First-principles data

ruthenium diselenide [Pnnm, #58] (uniaxial [010] strain of -2.4%) was studied in PBE+SOC, where its calculated band gap equals 0.6 eV. Measurements on unstrained RuSe2 (pyrite, Pa-3) find an optical gap of 1.0 eV (polycrystal).
Within GW (G0W0@PBE), Zr2CaPbO6 [Cmmm, #65] is found to have a calculated band gap of 3.8 eV.
Within PBEsol, a freestanding sheet of SnCuO2 (uniaxial ΔL/L_0 = +1.6% along the in-plane direction orthogonal to a shortest lattice vector) is found to have a calculated band gap of 0.0 eV.
Within PBE+D3, TlInS3 [R3m] (on the lattice of TlInSe3) (remark: doubtful: the gap is so narrow that the bands may be crossed or inverted) is found to have a calculated band gap of 0.1 eV.
high quartz (silica) (-1.6% equibiaxial strain in (0001)) was studied in HSE06+D3(BJ), where its calculated band gap equals 7.5 eV. Experiment gives unstrained SiO2 (amorphous) a band gap of 8.8 eV (photoconductivity threshold taken as the gap).
Within GW (G0W0@LDA), zirconia [P42/nmc, #137] (+1.2% equibiaxial strain in (001)) is found to have a calculated band gap of 5.4 eV. Experimentally, unstrained ZrO2 (tetragonal, P42/nmc) has a band gap of 5.8 eV.
Within r2SCAN+rVV10, InAuCl4 [C2/m, #12] is found to have a calculated band gap of 1.2 eV.
Sr2SbNbTe6 [P-3m1, #164] was studied in LAK, where its calculated band gap equals 0.0 eV.
Within HSE06@PBE, wurtzite CdTe [P63mc] is found to have a calculated band gap of 1.5 eV. In the lab, CdTe (P63mc) shows a band gap of 1.47 eV (film, UV-Vis absorption).
Within HSE06@PBE, Ge3Si3N8 [R3, #146] is found to have a calculated band gap of 4.6 eV.
Within AM05, ScCuS2 [I-42d, #122] is found to have a calculated band gap of 1.1 eV. When ScCuS2 (P3m1) is measured, the band gap is 2.05 eV (powder, diffuse reflection spectroscopy).
Within revTPSS, Ni3Pd3FeMn [P-4m2, #115] is found to have a calculated band gap of 0.0 eV.
A freestanding sheet of TaInS2Se2 was studied in HSE03, where its calculated band gap equals 0.8 eV.
AlFe2B2 [Cmmm, #65] was studied in revPBE, where its calculated band gap equals 0.0 eV. Measurements on it find a band gap of 0 eV (metallic, no gap).
zirconium germanate [Cmmm, #65] was studied in HSE06, where its calculated band gap equals 3.1 eV.
Ba2ZrSnO6 [Fm-3m] was studied in mBJ, where its calculated band gap equals 5.1 eV. Experimentally, BaZr0.5Sn0.5O3 (alloy, Pm-3m) has a band gap of 4.2 eV (UV-vis diffuse reflectance at room temperature).
ZnMgO2 [R-3m, #166] (uniaxial [1-100] strain of -1%) was studied in PBE, where its calculated band gap equals 2.4 eV. In experiments on ZnMgO2 (alloy, P63mc), the band gap is 4.5 eV (film).
Si2As3PO14 [P1, #1] was studied in RPBE, where its calculated band gap equals 2.7 eV.
Within LDA (VWN), Ni2Pd3PtSi3 [Amm2, #38] (uniaxial [100] strain of +1%) is found to have a calculated band gap of 0.0 eV.
AlGaNP [Cm, #8] ((010)-plane biaxial strain: -3%, cell clamped out of plane) was studied in HSE06@PBE, where its calculated band gap equals 1.2 eV.
Within HSE06@PBE, Zn5CdO6 [Cm, #8] (-1.5% equibiaxial strain in (010)) is found to have a calculated band gap of 2.1 eV.
Within r2SCAN, InCsO2 [P63/mmc, #194] is found to have a calculated band gap of 2.8 eV.
Within PBE0, Ta2ScLuO8 [C2, #5] is found to have a calculated band gap of 6.2 eV.
Ca3Ag3SbPAs [P-6] was studied in LDA, where its calculated band gap equals 0.0 eV.
Within r2SCAN, M'-yttrium tantalate [P2/c, #13] (relaxed from the Pc structure) is found to have a calculated band gap of 4.5 eV. When it is measured, the optical gap is 5.1 eV (at an unstated temperature, from absorption and luminescence, on a powder).
H2TaNbO6 [R3, #146] was studied in HSE06@PBE, where its calculated band gap equals 4.1 eV.
Within r2SCAN+D3(BJ), TiNbS4 [P-6m2, #187] (applied [11-20]–[1-100] shear of +1.12%) is found to have a calculated band gap of 0.0 eV.
NbTaP2 [Imm2, #44] (uniaxial [010] strain of +1%) was studied in HSE06 (remark: doubtful: the step to a band edge, which was taken from another method's bands, may not hold here), where its calculated band gap equals 0.0 eV.
Within GFN1-xTB (tight binding), PbSi4C5 [R3m, #160] is found to have a calculated band gap of 1.4 eV.
Within HSE06@PBE, NaTlSb2Se4 [C2/m] (+1% uniaxial strain along [001]) is found to have a calculated band gap of 0.5 eV.
Within PBE0@PBE, W4S7Se [P3m1, #156] (applied [1-100]–[0001] shear of +5.4%) (remark: doubtful: the k-points may have missed a band edge, or a crossing of bands) is found to have a calculated band gap of 1.8 eV.
SnGe2Si2 [Cm] (+1.5% biaxial strain in the (001) plane, other dimensions held) was studied in HSE06@PBE, where its calculated band gap equals 0.7 eV.